Computed values

Sn₃Y₅ [P6₃/mcm] | vdW-DF2 | mean atomic volume 30 Å³/atom; vs experiment: volume = 28.03 Å³/atom (diffraction)
cerussite (PbCO3) [Pnma] | DFT-HSE06 | mean atomic volume 14 Å³/atom; vs experiment: volume = 13.50 Å³/atom (diffraction)
NiAs-type NiS | optB88-vdW | mean atomic volume 14 Å³/atom; vs experiment: volume = 13.60 Å³/atom (diffraction)
olivine-type Cd₂GeO₄ | vdW-DF3-opt2 | mean atomic volume 14 Å³/atom; vs experiment: volume = 13.54 Å³/atom (diffraction)
WB₄ [P6₃/mmc] | MS2 | mean atomic volume 8 Å³/atom
InAgCs₂Cl₆ double perovskite [Fm-3m] | r2SCAN+D4 | mean atomic volume 29 Å³/atom; vs experiment: volume = 28.68 Å³/atom (213 K, diffraction)
AlTa₂C MAX phase [P6₃/mmc] | BLYP | mean atomic volume 15 Å³/atom
Cs3Bi2Br9 [P-3m1] | DFT-PBE | mean atomic volume 42 Å³/atom; vs experiment: volume = 38.79 Å³/atom (diffraction)
tetragonal LaOCl | optB88-vdW | mean atomic volume 20 Å³/atom; vs experiment: volume = 19.47 Å³/atom (293 K, diffraction)
Au₂Ho [I4/mmm] | HSE06+D3 | mean atomic volume 19 Å³/atom; vs experiment: volume = 20.15 Å³/atom (diffraction)
Sn₂ZnSr₂OS₆ [P-42₁m] | vdW-DF2 | mean atomic volume 27 Å³/atom
Hg₃Tl₂Se₄ [C2/c] | MS2 | mean atomic volume 28 Å³/atom; vs experiment: volume = 27.26 Å³/atom (293 K, diffraction)
Pb [Fm-3m] | AM05 | mean atomic volume 30 Å³/atom; vs experiment: volume = 30.32 Å³/atom (diffraction)
CsCl-type RuSc | r2SCAN+rVV10 | mean atomic volume 16 Å³/atom; vs experiment: volume = 16.43 Å³/atom (diffraction)
CaC2-type LuC₂ [I4/mmm] | PET-MAD (a learned potential that was trained on r2SCAN), at its own relaxed structure and not DFT's | mean atomic volume 13 Å³/atom
CuMg₂ [Fddd] | PET-OMATPES (a learned potential that was trained on r2SCAN), at its own relaxed structure and not DFT's | mean atomic volume 18 Å³/atom; vs experiment: volume = 18.22 Å³/atom (diffraction)